Simulation summary

| compound | symmetry | system | functional | result | experimental value |
|---|---|---|---|---|---|
| Cu6Ti2W | #191 | under 4.5 GPa | SevenNet-0 (machine-learned potential) | V/N 13 Å³ per atom | - |
| C8H10N2O3 | #9 | under 4 GPa | r2SCAN+D3(BJ) | V/N 8 Å³ per atom | C8H10N2O3 (Cc) at ambient pressure: volume = 10.17 Å³/atom (223 K, diffraction) |
| Ta2Nb3Hg | Cmmm | - | r2SCAN | Debye temperature (elastic) 266.0 K | - |
| ordered CuI2Br0.5Cl0.5 | #6 | - | r2SCAN | V/N 32 Å³ per atom | - |